Computed values

CaAuB (P-6m2) by DFT-r2SCAN → volume per atom 18.2 A^3/atom
monoclinic Ag₂BiSbSe₄ (No. 10) by rev-vdW-DF2 → volume per atom 24.9 A^3/atom
cubic Cs₂NaAlBr₆ (No. 225) by r2SCAN+D3(BJ)-ATM → formation energy per atom -1.90 eV atom⁻¹
rhombohedral ordered Ba₀.₈Sr₀.₂Te (No. 166) by SevenNet-0 (machine-learned potential) → polycrystalline shear modulus in the Voigt-Reuss-Hill approximation 8.07 GPa, E_VRH 21.86 GPa, elastic tensor component C11 33.60 GPa, elastic tensor component C12 19.54 GPa, elastic tensor component C13 21.01 GPa, elastic tensor component C33 36.74 GPa
B19 TiPd (No. 51), [001]–[100] shear strain: +1.12% by DFT-HSE06 → computed band gap 0.00 eV
Sc2InAl2N5 (C2/m) by HISS → computed band gap 3.67 eV
Al4BP5 (R3m) by PET-OMAD-S (machine-learned potential) → volume per atom 18.7 A^3/atom
orthorhombic ruthenium diboride, [001]–[100] shear strain: +2.25% by mBEEF → density of states N(E) averaged over approximately EF ± 0.2 eV 0.183 states/eV per atom, E_strain 1.442 meV per atom, stress in shear 2.409 GPa
tetragonal LaNi₂Ge₂ (No. 139) by optB88-vdW → density of states N(E) averaged over approximately EF ± 0.2 eV 0.815 states/eV per atom
monoclinic indium(II) telluride (No. 12), keeping the InSe lattice by r2SCAN+rVV10 → computed Eg^dir 1.462 eV; vs observed: unstrained InTe (tetragonal TlSe-type, I4/mcm): band gap 0.4 eV (77 K, scanning tunnelling spectroscopy)
CuAgHgSiTe4 (I-4) by DFT-PBEsol → transverse wave speed cT in a polycrystalline solid 1.676 km s⁻¹, θD from elastic constants 182.6 K
gamma-TiCu, +3% biaxial strain in (110), no Poisson relaxation by DFT-r2SCAN → density of states N(E) averaged over approximately EF ± 0.2 eV 0.613 states/eV per atom, mean magnitude of the group velocity on the Fermi surface 3.767 10⁵ m/s, E_strain 25.13 meV per atom, mean biaxial stress (tension positive) 8.781 GPa
rhombohedral Na₂TlInF₆ (No. 146) by DFT (LDA) → mean high-frequency relative permittivity 2.498, orientationally averaged refractive index in the long-wavelength limit 1.581, optical anisotropy Δn (ne − no) -0.013
YScRuAg (P4mm) by DFT-HSE06 (remark: without LO-TO splitting) → highest optical phonon frequency at Γ 266 cm⁻¹
cubic BaAgZn₂ (No. 225) by HSE12s → computed band gap 0.00 eV
trigonal Sr₃SSe₂ (No. 164) by DFT-HSE06 → computed band gap 3.14 eV